First-principles data

We ran PBE on ZnFeSe2 (space group P-4m2, no. 115) (same cell size and shape as MnFeSe2) and found that its mean density of states in a window of roughly ±0.2 eV centred on EF is 0.725 states/eV per atom, its mean magnitude of the group velocity on the Fermi surface is 2.492 10⁵ m/s, its spin polarization ratio near the Fermi energy is -47.98 % and its maximum local spin moment is 2.352 μB.
When D03 Fe3Ga (space group Fm-3m, no. 225) is calculated with PBEsol, the mean density of states in a window of roughly ±0.2 eV centred on EF is 0.936 states/eV per atom, the mean magnitude of the group velocity on the Fermi surface is 2.530 10⁵ m/s, the spin polarization ratio near the Fermi energy is -43.46 % and the maximum local spin moment is 2.434 μB. Experimentally, it has an ordered moment of 1.7 μB (for Fe).
We ran rSCAN on TaNb2CN2 (space group C2, no. 5) and found that its mean density of states in a window of roughly ±0.2 eV centred on EF is 0.428 states/eV per atom.
We ran LAK on PbPd3Te4 (space group Pmmm, no. 47) and found that its mean density of states in a window of roughly ±0.2 eV centred on EF is 0.297 states/eV per atom.
We ran PBEsol on MnFe2Co2 (space group Fmmm) (-3% biaxial strain in the (001) plane, other dimensions held) and found that its mean density of states in a window of roughly ±0.2 eV centred on EF is 1.344 states/eV per atom, its spin polarization ratio near the Fermi energy is -18.46 % and its maximum local spin moment is 2.198 μB.
We ran PBEsol on SrNbO3 (space group P4/mbm, no. 127) and found that its mean density of states in a window of roughly ±0.2 eV centred on EF is 0.248 states/eV per atom.
When Cd2Bi (space group P-6m2, no. 187) is calculated with r2SCAN, the mean density of states in a window of roughly ±0.2 eV centred on EF is 0.441 states/eV per atom and the mean magnitude of the group velocity on the Fermi surface is 9.816 10⁵ m/s.
We ran PBEsol on IrCo2Ga3 (space group P4/mmm, no. 123) and found that its mean density of states in a window of roughly ±0.2 eV centred on EF is 0.427 states/eV per atom, its spin polarization ratio near the Fermi energy is 23.79 % and its maximum local spin moment is 0.317 μB.